compound, space group, case, functional, remark, result, observed
VGe2, P6222, "(0001) surface, 8.8 Å film", DFT (LDA), doubtful, work function 4.50 eV, -
BiSb3Te3Se3, -, sheet, DFT-HSE06, -, VBM depth below vacuum 5.26 eV, -
wurtzite GeSi, "P6_3mc, hexagonal", "(11-20) surface, 5.9 Å thick hydrogen-passivated film", DFT-PBEsol, -, VBM depth below vacuum 5.07 eV, -
chalcopyrite AgInSe2, -, -, DFT-PBEsol, -, formation energy per atom -0.36 eV atom⁻¹, formation enthalpy -241.8 kJ/mol
CaF2-type NiSi2, -, "(111) surface, film 6.3 angstroms in thickness", PET-OMAD-S (machine-learned potential), -, surface energy γ 1.21 J m-2, -
CoGa4Th, "Cmcm, orthorhombic", -, DFT-r2SCAN, -, volume 17.6 Å³ per atom, -
Cs6S6SnZn, "Cm, monoclinic", "P-on-S substitution (site 2 of 4), 1/12 substitution", DFT-PBE, -, computed widest band gap in the vicinity of the Fermi level 1.554 eV; computed E_gap (HOMO-LUMO) 0.144 eV, -
C, -, "substitutional B impurity in a sheet, 1/32 substitution", PBE+D3(BJ), "doubtful: the moment doesn't fit the electron count, so bands are partly filled on this k-mesh", total spin moment per cell 0.556 μ_B; maximum site-projected spin moment 0.077 μ_B, -
C2Ge5Si, "P3m1, trigonal", "As-on-Ge substitution (next to 3 Ge and 1 Si), 1/20 substitution", GFN1-xTB (tight binding), -, DOS within ~0.4 eV of EF 0.117 states/eV per atom, -
TaNb5N6, Cm, "Bi substituting for Nb (site 1 of 5), 1 in 15", DFT-PBEsol, -, substitutional energy 6.42 eV, -
cubic perovskite F3RbV, -, "Sn-on-vanadium substitution, 1/8 substitution", DFT-PBE, -, computed widest band gap in the vicinity of the Fermi level 1.386 eV; computed E_gap (HOMO-LUMO) 1.386 eV, -
CdKSb, "P4/nmm, tetragonal", "(100) surface, film 11.9 angstroms in thickness", SevenNet-l3i5 (machine-learned potential), -, surface energy γ 0.23 J m-2, -
CdTiH3F3, Pmmm, -, DFT-PBEsol, -, unit-cell edge length a 3.648 Å; lattice constant b 3.821 Å; lattice constant c 8.644 Å, -
Na2O6SnW, "R-3, rhombohedral", "Nb-on-W substitution, 1/4 substitution", DFT-PBEsol, -, unit-cell edge length a 5.510 Å; lattice constant c 13.61 Å; average distance from the impurity site to the 6 nearest atoms 1.964 Å; relative change in volume per atom 1.305 %, -
chalcopyrite CdGeAs2, I-42d, "(110) surface, 4.2 Å film", DFT-r2SCAN, -, electron affinity χ 4.38 eV, -
Ni3Sn-type InTi3, -, -, PET-OMAD-S (machine-learned potential), -, volume 17.5 Å³ per atom, -
fluorite-type H2Lu, "Fm-3m, cubic", "(111) surface, film 5.8 angstroms in thickness", PBE+D3, -, computed band gap 0.00 eV, "bulk H2Lu (Fm-3m): band gap 0 eV (a metal, no gap)"
CrNaSe2, "R-3m, rhombohedral", "(11-20) surface, film 5.6 angstroms in thickness", DFT-PBE, -, computed band gap 0.00 eV, -
CoCuSi2, "Pmc2_1, orthorhombic", -, PET-OMat-S (machine-learned potential), doubtful: it relaxed to a cell whose proportions differ from the given one's by over 8%; without LO-TO splitting, highest Γ-point phonon frequency 401 cm^-1, -
NiPdSi2, "Pmn2_1, orthorhombic", -, SevenNet-0 (machine-learned potential), doubtful: it relaxed to a cell whose proportions differ from the given one's by over 8%, formation energy per atom -0.50 eV atom⁻¹, -
Ag2AlInO4, P-31m, -, DFT-PBEsol, doubtful, hole eff. mass (directional harmonic avg.) 2.483 m0, -
Au2Na2SeTe, "Amm2, orthorhombic", "(010) surface, film 9.3 angstroms in thickness", DFT-HSE06, -, computed minimum direct energy gap 2.930 eV, -
AlAs2B, "I2_12_12_1, orthorhombic", "neutral B on the As site (site 1 of 3), 32 atoms/cell", HSEsol, "doubtful: the k-mesh, or the interpolation on it, may be too coarse", computed widest band gap in the vicinity of the Fermi level 0.453 eV; total spin moment per cell 0.245 μ_B; maximum site-projected spin moment 0.039 μ_B, -
Co4NiO8PdPt2, "C2/m, monoclinic", -, DFT-PBE, doubtful, magnetic moment 0.04 μB/atom, -